Computed values

| crystal | symmetry | system | experiment | theory | remark | result |
|---|---|---|---|---|---|---|
| Al4PAs2Sb | I-42m, #121 | (100) surface, 14.4 Å film | - | r2SCAN | - | EA 4.6 eV |
| ZrMoZn4 | F-43m, #216 | Nb incorporated on the Mo sublattice (Nb_Mo), 1 in 4 | - | PET-OMat-S (machine-learned potential) | - | substitution energy E_sub -0.2 eV |
| Pt3Pd7 | P-1, #2 | Ag incorporated on the Pd sublattice (Ag_Pd) (site 1 of 4), 1 in 21 | - | optB88-vdW | doubtful: it includes the strain energy of another functional's geometry | substitution energy E_sub 0.1 eV |
| Mg2Pd2Ag3Au9 | C2, #5 | - | - | PET-OMat-S (machine-learned potential) | - | V/N 17 Å³/atom |
| HgZn2S3 | Pmm2, #25 | - | - | PBEsol | - | Voigt–Reuss–Hill shear modulus 26.61 GPa; aggregate Young's modulus Y (VRH) 71.07 GPa; Poisson's ratio νH in the Hill approximation 0.335 |
| Mn2Rh3Sb | P-3m1, #164 | (10-10) surface, 15.0 Å film | - | r2SCAN | - | E_vac − EF 4.2 eV |
| ordered Sn0.25Si0.25Ge0.5 | P-4m2, #115 | C incorporated on the Ge sublattice (C_Ge) (next to 4 Si), 1 in 16 | - | r2SCAN | - | substitution energy E_sub 2.2 eV |
| CdTe | Pbca, #61 | (010) surface, 18.4 Å film | CdTe (F-43m): electron affinity 4.28 eV | r2SCAN+D3(BJ) | - | EA 3.9 eV |
| Pd5AuAl6 | P2/m | - | - | PBEsol | - | wavenumber of the lowest-lying optical phonon at the Brillouin zone centre (negative if imaginary) 45.30 1/cm |
| Sc2Ga8Al | P4/mmm, #123 | neutral Al antisite on the Ga site (Al_Ga) (site 3 of 3), 44-atom cell | - | MGGAC | - | electronic density of states near the Fermi level (within about 0.4 eV) 0.326 states/eV per atom |
| ilmenite NiTiO3 | R-3, #148 | Al incorporated on the Ti sublattice (Al_Ti), 1 in 8 | - | AM05 | not the ground state; doubtful: the moment doesn't fit the electron count, so bands are partly filled on this k-mesh | total magnetic moment per cell 16.45 μ_B; highest spin magnetic moment among all atomic sites 1.538 μ_B |
| Cu2Si | P-62m, #189 | (10-10) surface, 15.9 Å film | - | HISS | - | E_vac − EF 4.8 eV |
| LaZnSi | P63/mmc, #194 | - | - | r2SCAN+SOC | - | electronic density of states near the Fermi level (within about 0.4 eV) 0.560 states/eV per atom |
| MoFe3Ir12 | P4/mmm, #123 | - | - | TM | not the ground state | electronic density of states near the Fermi level (within about 0.4 eV) 0.945 states/eV per atom; degree of spin polarisation around EF 18.73 %; highest spin magnetic moment among all atomic sites 2.893 μ_B |
| ordered ScSi0.25Ge0.75 | Cm, #8 | - | - | r2SCAN | - | calculated VBM–CBM gap 0.0 eV |
| MgLa2SiO6 | I4/m, #87 | (100) surface, 5.4 Å film | - | PBEsol+D3(BJ) | - | VBM depth below vacuum 5.5 eV |
| Ca2Co4Ga5Ge | Cm, #8 | middle pair | - | r2SCAN | - | electronic density of states near the Fermi level (within about 0.4 eV) 0.596 states/eV per atom; binding energy Eb of the defect pair (negative for attraction) -0.167 eV |
| CoNiZnGe | F-43m, #216 | (110) surface, 4.0 Å film | - | HSE12s | - | electronic density of states near the Fermi level (within about 0.2 eV) 0.309 states/eV per atom; degree of spin polarisation around EF 5.11 %; highest spin magnetic moment among all atomic sites 1.995 μ_B |
| Bi6TeO12 | R-3 | - | - | B3LYP | - | calculated widest band gap in the vicinity of the Fermi level 4.192 eV; calculated energy gap between occupied and unoccupied states 4.192 eV |
| WCr8 | I4/mmm, #139 | (110) surface, 18.2 Å film | - | TASK | - | electronic density of states near the Fermi level (within about 0.2 eV) 0.704 states/eV per atom |
| Sc4RhInGa2 | R-3m, #166 | (11-20) surface, 11.8 Å film | - | PBEsol | - | electronic density of states near the Fermi level (within about 0.2 eV) 0.655 states/eV per atom |
| TiPt3Se8 | P-3m1, #164 | neutral Ti antisite on the Pt site (Ti_Pt) (site 1 of 2), 36-atom cell | - | r2SCAN | doubtful: the average over energy may be far from the value at the Fermi level itself, and can even change the other way | electronic density of states near the Fermi level (within about 0.4 eV) 0.297 states/eV per atom |
| SrZnBiH | P3m1, #156 | (11-20) surface, 6.7 Å film | - | optB88-vdW | - | EA 3.2 eV |
| La6PS5 | C2/m, #12 | (010) surface, 12.4 Å film | - | HSE06 | doubtful: it includes the strain energy of another functional's geometry | γ_surf 0.9 J/m² |